{"formula": "Pt4Au3Ag2Sn3", "sg": "P-3m1", "xc": "LDA", "density of states N(E) averaged over approximately E_F ± 0.4 eV [states/eV per atom]": 0.406}
{"formula": "Re3MoTe8", "sg": "P-6m2", "xc": "LDA", "density of states N(E) averaged over approximately E_F ± 0.4 eV [states/eV per atom]": 0.688}
{"formula": "cubic perovskite PbMoO3", "sg": "Pm-3m", "xc": "PBE", "density of states N(E) averaged over approximately E_F ± 0.4 eV [states/eV per atom]": 0.439}
{"formula": "PdCrO2", "sg": "C2/m", "xc": "LDA", "density of states N(E) averaged over approximately E_F ± 0.4 eV [states/eV per atom]": 0.350, "largest atomic spin magnetic moment [μ_B]": 1.988, "experiment": "PdCrO2 (delafossite, R-3m): ordered moment = 2.2 μB (single crystal, for Cr, 2 K, single-crystal neutron diffraction)"}
{"formula": "Hf3NbS8", "sg": "P2/m", "case": "+3% strain along [010], no Poisson relaxation", "xc": "PBE+D3(BJ)", "remark": "doubtful", "density of states N(E) averaged over approximately E_F ± 0.4 eV [states/eV per atom]": 0.260}
{"formula": "TaNbVN3", "sg": "P-6m2", "case": "P-6m2 ordering, 14% unlike pairs", "xc": "PBE", "density of states N(E) averaged over approximately E_F ± 0.4 eV [states/eV per atom]": 0.143}
{"formula": "MnNi", "sg": "Amm2", "xc": "PBEsol", "density of states N(E) averaged over approximately E_F ± 0.4 eV [states/eV per atom]": 1.263, "largest atomic spin magnetic moment [μ_B]": 2.073}
{"formula": "Pb2CGe", "sg": "Cm", "case": "under biaxial strain of -3% in the (100) plane, other dimensions fixed", "xc": "r2SCAN", "remark": "doubtful", "density of states N(E) averaged over approximately E_F ± 0.4 eV [states/eV per atom]": 0.297}